Calculated properties

Within PET-OMAD-S+D3(BJ) (machine-learned potential), InGaAl2N4 [P-6m2, no. 187] (at 4 GPa) is found to have a volume per atom of 11.1 Å³/atom. Within vdW-DF-C09, MoVC [P3m1, no. 156] is found to have a formation energy of -0.40 eV per atom. Within DFT-r2SCAN, MgZnO2 [Pmm2, no. 25] (P-4m2 order) is found to have a calculated density of 4.276 g/cc and an average distance from each atom to its closest neighbor of 1.967 Å. Within HSE06@PBE, CdZn3Te4 [Cm, no. 8] (at 12 GPa) is found to have a calculated Eg (direct) of 1.859 eV. Ca2TiMoO6 [Fm-3m, no. 225] was studied in DFT-PBE, where its volume per atom equals 12.1 Å³/atom. GeSiC2 [P-6m2] (+1.5% biaxial strain in the (0001) plane, other dimensions held) was studied in PBE0@PBE, where its calculated bandgap energy equals 2.60 eV. W3MoSe8 [P-6m2, no. 187] (+2% uniaxial strain along [11-20]) was studied in r²SCAN+rVV10, where its calculated Eg (direct) equals 1.272 eV. HfTiO4 [Pmc21, no. 26] (+0.75% biaxial strain in the (100) plane) was studied in PET-OMAD-S (machine-learned potential), where its strain-induced change in total energy equals 0.754 meV per atom and its average in-plane stress (σxx + σyy)/2 (tensile > 0) equals 1.047 GPa. Within DFT-r2SCAN, InAlO3 [R3c, no. 161] (remark: doubtful) is found to have a directionally averaged hole effective mass (harmonic mean) of 2.757 m₀. Within PBE+D3(BJ), ZnSn3O4 [I4mm, no. 107] is found to have a total (electronic + ionic) dielectric constant of 16.5. InVAs2I2 [Cm, no. 8] was studied in DFT (LDA), where its largest on-site spin moment equals 0.626 μB. GeSiO4 [F-43m] was studied in PBE+U, where its ν_VRH equals 0.357, its longitudinal sound velocity vl (polycrystalline) equals 8.694 km s⁻¹, its vt (polycrystal) equals 4.098 km s⁻¹ and its θD from the mean sound velocity equals 512.4 K. NbSnS4 [P2/m, no. 10] (-2.25% uniaxial strain along [010]) was studied in PBE+D3(BJ), where its volume per atom equals 20.7 Å³/atom. BaSrCo2F8 [P21/m] was studied in DFT-r2SCAN, where its magnetic moment per atom equals 0.00 μ_B/atom. InGa2AlAs4 [R3m, no. 160] was studied in PET-MAD-S 1.6 (machine-learned potential), where its volume per atom equals 24.2 Å³/atom. LuIn2AlO6 [R3, no. 146] was studied in SevenNet-l3i5 (machine-learned potential), where its formation energy equals -2.40 eV per atom. fcc Co (+1.5% uniaxial strain along [111]) was studied in DFT-PBE, where its volume per atom equals 11.0 Å³/atom. In the lab, unstrained Co (Fm-3m) shows a volume of 11.17 Å³/atom (diffraction). MoPt2 [Immm, no. 71] (+1.2% biaxial strain in the (001) plane) was studied in DFT-PBE, where its maximum first-shell bond length around platinum equals 2.839 Å and its strain perpendicular to the (001) plane equals -0.760 %. Mo5B6 [Cmmm, no. 65] was studied in DFT-PBEsol, where its maximum first-shell bond length around molybdenum equals 2.504 Å. Within DFT-PBE, Mg5CdO6 [C2/m, no. 12] is found to have an average distance from the Cd site to its 6 nearest neighbors of 2.301 Å. Within DFT-PBE, Sr3BPO3 [P63/mmc, no. 194] is found to have a volume per atom of 19.7 Å³/atom. In experiments on Sr3BPO3 (P63/mmc), the volume is 19.02 Å³/atom (diffraction). Within rev-vdW-DF2, Na2S [P42/mnm, no. 136] is found to have a volume per atom of 27.6 Å³/atom. In the lab, Na2S (Fm-3m) shows a volume of 23.39 Å³/atom (diffraction). SnZnO2 [P4mm, no. 99] was studied in DFT-r2SCAN, where its electron effective mass equals 0.53 m₀. Within DFT-PBE, HfZrO4 [P-421m, no. 113] is found to have a total (electronic + ionic) dielectric constant of 34.4. Measurements on Hf0.5Zr0.5O2 (alloy, mixed orthorhombic/tetragonal) find a static permittivity of 61 (298 K, 10 nm ALD film, oxygen-deficient (0.1 s ozone dose), 1 kHz, zero bias, small-signal capacitance). Within PW91, Au2In [P63/mmc] (at 10 GPa) is found to have a D(E) averaged from about 0.2 eV below to about 0.2 eV above EF of 0.219 states/eV per atom. Zn5S2Se2Te [I4mm] was studied in DFT-PBE (remark: doubtful: it includes the strain energy of another functional's geometry), where its formation energy equals -0.41 eV per atom. Within DFT-PBEsol, ZnS [Fm-3m, no. 225] (at 12 GPa) (remark: doubtful) is found to have a D(E) averaged from about 0.2 eV below to about 0.2 eV above EF of 0.133 states/eV per atom. AsSbSTe2 [R3m, no. 160] was studied in optB88-vdW, where its volume per atom equals 29.2 Å³/atom. LaBiAl2O6 [R32, no. 155] was studied in HSE06@PBE, where its calculated Eg (direct) equals 3.929 eV. Within PET-MAD-S 1.6 (machine-learned potential), a sheet of Pb3GeSSe2Te (+1.5% uniaxial strain along a shortest lattice vector, other dimensions held) is found to have a strain-induced change in total energy of 1.072 meV per atom and a uniaxial stress (tension positive) of 0.508 N/m. YCu3Te3 [R-3, no. 148] was studied in SevenNet-0 (machine-learned potential), where its volume per atom equals 24.0 Å³/atom. Within rigid-ion Morse (force field), Mg3ZnO4 [R-3m] is found to have an elastic modulus C44 of 100.4 GPa.